VZr [P4/nmm, #129]
functional: HSE
calculated band gap: 0.0 eV

AgAl [Pm, #6]
functional: GGA-PBEsol
V/N: 16 Å^3/atom
expt.: AgAl (R-3m): volume 17.18 Å³/atom (diffraction)

Au2ZnSiSe2Te2 [C2]
functional: PBEsol+D3
remark: doubtful
hole effective mass m_h* harmonically averaged over directions: 0.683 m_e

Na2Zn2PAs [P-6m2]
functional: PET-OMat-S (machine-learned potential)
softest optical mode frequency at q = 0 (negative if unstable): 40.40 cm-1

Sr2Sb5As [Cm]
functional: HISS
calculated band gap: 0.5 eV

ordered In0.5Al0.25Ga0.25Te [Cm, #8]
functional: DFT-LDA
enthalpy of mixing ΔH_mix from the Cm end members InAlTe2 and InGaTe2: 0.405 meV/atom
ω_max(Γ) of the simulation cell: 334.3 cm-1

ZrO2 [Pca21], +1% biaxial strain in the (010) plane, other dimensions held
functional: GGA-PBEsol
calculated band gap: 3.8 eV
expt.: unstrained ZrO2 (P21/c): band gap 5.5 eV

AgGaMg2Te4 [I-42m, #121]
functional: r²SCAN
crystallographic density D_x: 4.739 g cm⁻³
average nearest-neighbor distance ⟨d_NN⟩: 2.699 Å
lattice parameter a: 6.435 Å
unit-cell edge length c: 12.47 Å
⟨d_NN⟩ (Mg site, 4-fold coordination): 2.789 Å

Al6CoPt4Rh [I4/mmm, #139]
functional: PET-OMat-S (machine-learned potential)
softest optical mode frequency at q = 0 (negative if unstable): 47.47 cm-1

RuNiZn2 [P4/mmm], on the lattice of FeNiZn2
functional: HSE
DOS within ~0.2 eV of E_F: 0.695 states/eV per atom
mean Fermi velocity ⟨v_F⟩: 4.424 10⁵ m/s

ordered Ba0.25Sr0.25Ca0.5O [P4/mmm, #123]
functional: rigid-ion Morse (force field)
Debye temperature from elastic wave velocities: 398.3 K

F6InNaSr [P312, #149], under an applied pressure of 7.5 GPa
functional: HSEsol
calculated band gap: 7.9 eV

MgO6Zn5 [P-3m1, #164]
functional: r2SCAN+D3(BJ)-ATM
V/N: 10 Å^3/atom

Ba3O6Sc2 [I4/mmm, #139]
functional: r²SCAN
hole effective mass m_h* harmonically averaged over directions: 1.419 m_e

ordered In0.8Al0.2N [R3m, #160], uniaxial strain ε = -1.5% along [1-100]
functional: r²SCAN
unit-cell edge length c: 42.62 Å
crystallographic density D_x: 6.390 g cm⁻³
average nearest-neighbor distance ⟨d_NN⟩: 2.067 Å
shortest N nearest-neighbour distance: 1.860 Å
largest N–ligand distance in the first coordination shell: 2.189 Å
avg. transverse strain ε_T: 0.466 %

AgGe2Pt7 [Cm, #8]
functional: r2SCAN+rVV10
remark: doubtful
DOS within ~0.2 eV of E_F: 0.469 states/eV per atom